Crystal, Space group, System, Functional, Result, experiment
AsGa2O6Sc, P-3, -, r2SCAN+D4, net magnetization 0.0 μB/atom, -
GeInSr2, Amm2, -, r2SCAN+rVV10, computed energy band gap 0.0 eV, -
GeLiNi, P4/nmm, -, r²SCAN, net magnetization 0.0 μB/atom, -
Tl2HgS2, P21/c, no spin, r2SCAN+rVV10, enthalpy of formation -0.3 eV per atom, -
Au2Sc, I4/mmm, -, isotropic Eliashberg theory in r2SCAN, isotropic Eliashberg T_c (r2SCAN) 0.0 K, -
AsCaClO2, P21/m, -, r²SCAN, net magnetization 0.0 μB/atom, -
BiLi11O7, C2/c, -, r²SCAN, enthalpy of formation -1.9 eV per atom, -
Ba3SiSn3Sr, Amm2, -, anisotropic Eliashberg theory in PBEsol, superconducting critical temperature T_c (anisotropic Migdal–Eliashberg) 0.0 K, -
NaZn3ScO5, P3m1, -, "a calculation of effective masses (r2SCAN on HSE06's structure, without spin-orbit coupling)", m_h* along the lightest direction 1.39 m_0; vertical energy spacing from the valence band edge to the next band below 0.00 eV; minimum CB to CB+1 separation ΔE_min around the CBM 1.19 eV; minimum splitting between the top two valence bands near the VBM 0.00 eV, -
YbB2Se4, Cccm, "temperature: 300, grain: 50", "Boltzmann equation in PET-OMat, on a structure that the potential relaxed and DFT didn't", "fractional contribution of the wave-like channel to κ_ph at T = 300 K from the BTE using a machine-learning potential (MLP) 4 %; MLIP-BTE ratio of four-phonon to total scattering for heat-conducting modes at T = 300 K 4 %; κ-weighted median phonon MFP (MLIP, BTE, 300 K) 22.3 nm; κ_l,avg (grain size 50 nm, 300 K, MLIP-BTE) 1.88 W/(m K)", -
IrLi2Pt, P-6m2, -, r²SCAN, "lowest Drude plasma frequency in any crystal direction 1.02 eV; highest Drude plasma frequency along any direction 8.49 eV; rms electron velocity at the Fermi level 7.24 10⁵ m/s; bulk resistivity times mean free path, ρ_0λ 8.9 10⁻¹⁶ Ω m²; (ρλ)_min (best transport axis) 6.0 10⁻¹⁶ Ω m²; ρ × λ (worst-case axis) 171.1 10⁻¹⁶ Ω m²", -
C3N6Sc2, P63/mcm, -, r²SCAN, V/N 14 Å³ per atom, -
Li5Pt2, P4/mbm, -, LDA, V/N 14 Å³ per atom, -
O-form O5P2, -, -, r2SCAN+rVV10, V/N 12 Å³ per atom, volume = 12.45 Å³/atom (diffraction)
scheelite-type BaO4W, -, -, r²SCAN, net magnetization 0.0 μB/atom, -
AgOSbTh, P4/nmm, -, HSE, computed E_g^dir 0.33 eV, -
N2ZnZr, P63/mmc, -, r²SCAN, net magnetization 0.0 μB/atom, -
HfO4Ti, I-4m2, -, r²SCAN, enthalpy of formation -3.5 eV per atom, "HfO4Ti (orthorhombic alpha-PbO2 type, disordered, Pbcn): formation enthalpy = -2034 kJ/mol (powder, 298 K, oxide-melt solution calorimetry with tabulated oxide enthalpies)"
BH4Rb, P42/nmc, -, r²SCAN, computed E_g^dir 6.45 eV, -
CdZnGe2O6, R3, -, HSE, computed E_g^dir 3.94 eV, -
Zr2Se3, C2/c, -, r²SCAN, computed energy band gap 0.0 eV, -
BeF4Yb, I41/a, -, r²SCAN, bulk modulus B_0 97 GPa, -
AsHgNa, P63/mmc, -, r2SCAN+rVV10, V/N 24 Å³ per atom, -
AlBi2Na3, Ibam, -, HSE06 with spin-orbit coupling, computed energy band gap 0.2 eV, -
BeK2Na2P2, R-3m, -, r2SCAN+rVV10, V/N 27 Å³ per atom, -
RbGeBr3, Cc, -, r2SCAN+rVV10, net magnetization 0.0 μB/atom, -
CsHgTe3Y, Cmcm, -, r2SCAN+rVV10, V/N 37 Å³ per atom, -
Cs4Te2Se3S, P1, -, DD-RSH-CAM with spin-orbit coupling, computed DD-RSH-CAM minimum direct gap minus fundamental gap 0.03 eV, -
Co4Fe3H, I4/mmm, -, GGA-PBE, enthalpy of formation 0.0 eV per atom, -
GeAs2, Pnma, -, r²SCAN, ε_∞ (r2SCAN) 15.60, -
B6Hf2Th, P6/mmm, -, r²SCAN, r2SCAN resistivity of a square wire of width 8 nm at 300 K 29.7 micro-ohm cm, -
HLa2P3Sr2, P4/mmm, -, HSE, net magnetization 0.0 μB/atom, -